First-principles data

Calculations on GaAlIn₂O₆ (space group #8) ((001) in-plane biaxial strain of +1.6%) with PET-OMAD-S (machine-learned potential) yield a volume per atom of 12 Å3/atom.
With PBE, we obtain for Zr₂Sr₂P₃Cl₃ (space group #38) (at p = 1 GPa) a volume per atom of 24 Å3/atom.
Calculations on W3GeO8 (space group Pmmm) with PBEsol yield a volume per atom of 11 Å3/atom.
Calculations on GaSe (space group #216) with r2SCAN+D3(BJ) yield a volume per atom of 28 Å3/atom. Experiment gives GaSe (P63/mmc) a volume of 24.24 Å³/atom (diffraction).
Calculations on Zn2SnGeO6 (space group R3) with MACE-MPA-0+D3(BJ) (machine-learned potential) yield a volume per atom of 11 Å3/atom.
Calculations on rock salt ZnTe (space group #225) with PBE yield a volume per atom of 24 Å3/atom. Experiment gives ZnTe (F-43m) a volume of 28.08 Å³/atom (diffraction).
Calculations on MnS2 (space group Pa-3) (spins alternating (111) planes) with LDA yield a volume per atom of 13 Å3/atom.
With PBEsol, we obtain for Ga₂YLaO₆ (space group #156) a volume per atom of 12 Å3/atom.
Calculations on Hf2CN (space group P4/mmm) (-1.6% biaxial strain in the (001) plane) with PBE yield a volume per atom of 12 Å3/atom.
Calculations on Ti₂W₂C₃Si (space group #164) with PBEsol yield a volume per atom of 11 Å3/atom.
Calculations on ordered InTe₀.₅S₀.₅ (space group #69) ((010) in-plane biaxial strain of +2%) with r2SCAN yield a volume per atom of 31 Å3/atom.
Calculations on TiSi (space group #65) with PET-OMat-S (machine-learned potential) yield a volume per atom of 15 Å3/atom.
Calculations on Co₃Mn (space group #221) with SevenNet-0 (machine-learned potential) yield a volume per atom of 11 Å3/atom.
Calculations on AlCo₂Nb (space group #123) with MACE-MPA-0 (machine-learned potential) yield a volume per atom of 13 Å3/atom.
With PBEsol, we obtain for MnCu3 (space group Cmmm) (remark: not the ground state) a volume per atom of 12 Å3/atom.
With PBE+U, we obtain for SnVCaO₅ (space group #15) a volume per atom of 14 Å3/atom.